Calculations on AgBC4P4 (P-43m, cubic) with PET-OMAD-S (machine-learned potential) yield a bulk modulus of 30 GPa.
Calculations on Al4AuCaGe2 (R-3m, rhombohedral) with PET-OMat-S (machine-learned potential) yield a shear modulus (Hill average) of 29.86 GPa, a Young's modulus (Hill average) of 78.37 GPa, an elastic constant C11 of 115.0 GPa, an elastic constant C12 of 54.82 GPa, an elastic constant C13 of 45.93 GPa and an elastic constant C33 of 104.2 GPa.
With r2SCAN, we obtain for YAgSe2 (C2) a density of 5.886 g/cm³, a mean distance to the nearest neighbour of 2.745 Å, a lattice constant a of 7.092 Å, a lattice constant b of 4.223 Å, a lattice constant c of 6.773 Å and a β of the conventional cell of 99.28 °. When YAgSe2 (orthorhombic, AgErSe2 type, P212121) is measured, the density is 5.79 g/cm³ (X-ray density).
Calculations on In4Al3As2Sb5 (R3m) with HSE06 yield a volume of 30.6 Å³ per atom.
Calculations on Cu2GaBS4 (I-4) with PET-OMAD-S (machine-learned potential) yield a bulk modulus of 99 GPa.
With Tersoff (force field), we obtain for hexagonal-diamond germanium (P63/mmc, hexagonal) (uniaxial strain ε = +2% along [1-100]) a lowest optical phonon at the zone centre (negative if imaginary) of 108.4 cm⁻¹.
With r2SCAN, we obtain for Rb2HOBr (P21/m, monoclinic) (uniaxial strain ε = +0.5% along [001]) a static dielectric constant of 5.8.
With PBEsol, we obtain for rhombohedral AlBiO3 (remark: without LO-TO splitting) a highest zone-center phonon frequency of 718 cm⁻¹.
Calculations on Ca3AlO (Pm-3m) with SOGGA (remark: without LO-TO splitting) yield a highest zone-center phonon frequency of 283 cm⁻¹.
Calculations on CoIrZrMg (F-43m, cubic) with WC yield a density of states within about 0.2 eV of the Fermi level of 0.346 states/eV per atom and a mean Fermi velocity of 3.374 10⁵ m/s.
With LDA, we obtain for HfZr2N3 (Immm, orthorhombic) a density of states within about 0.2 eV of the Fermi level of 0.325 states/eV per atom.
Calculations on FrCdI2Cl (P4/mmm) with LDA+SOC yield a volume of 35.1 Å³ per atom.
Calculations on NiPt2Fe (P4/mmm, tetragonal) with LDA yield a net magnetic moment of 1.14 μB per atom.
With MS0, we obtain for magnesium fluosilicate (Fm-3m, cubic) a calculated smallest direct gap of 8.442 eV.
Calculations on LaRbS2 (R3m, rhombohedral) with r2SCANh yield a calculated band gap of 3.73 eV. Measurements on LaRbS2 (R-3m) find a band gap of 3.84 eV (doped, band edge in photoluminescence excitation).
With PBEsol, we obtain for columbium (Fddd, orthorhombic) a volume of 17.8 Å³ per atom. As measured, Nb (Im-3m) has a volume of 18.56 Å³/atom (diffraction).
With SevenNet-l3i5+D3(BJ) (machine-learned potential), we obtain for Zn3Se2Te (Imm2, orthorhombic) a shear modulus (Hill average) of 18.40 GPa, a Young's modulus (Hill average) of 50.08 GPa, a Poisson's ratio (Hill average) of 0.361, a longitudinal speed of sound in a polycrystal of 3.940 km/s, a transverse speed of sound in a polycrystal of 1.837 km/s and an elastic Debye temperature of 212.2 K.
With optB88-vdW, we obtain for AlCd2Ca3 (P4/mmm, tetragonal) (remark: doubtful: it includes the strain energy of another functional's geometry) a formation energy of -0.39 eV per atom.
With rev-vdW-DF2, we obtain for MnNi2Co (R-3m, rhombohedral) a density of states within about 0.2 eV of the Fermi level of 1.653 states/eV per atom, a mean Fermi velocity of 2.034 10⁵ m/s, a spin polarisation near the Fermi level of -17.94 % and a largest spin moment on one atom of 2.166 μB.
Calculations on BiCa2SbO6 (R3, rhombohedral) with SevenNet-0 (machine-learned potential) yield a formation energy of -2.11 eV per atom.
Calculations on Ni3CrS4 (P-43m, cubic) with optB88-vdW yield a density of states within about 0.2 eV of the Fermi level of 1.158 states/eV per atom.
With r2SCAN+D4, we obtain for AuMg3Zn2 (Amm2) a density of states within about 0.2 eV of the Fermi level of 0.221 states/eV per atom.
With r2SCAN, we obtain for copper selenophosphate (P-43m, cubic) a lattice constant a of 5.476 Å, a density of 5.436 g/cm³ and a mean distance to the nearest neighbour of 2.350 Å.
With r2SCAN50, we obtain for strontium metaplumbate (I4/mcm, tetragonal) a volume of 14.0 Å³ per atom. In experiments on SrPbO3 (Pnma), the volume is 14.54 Å³/atom (diffraction).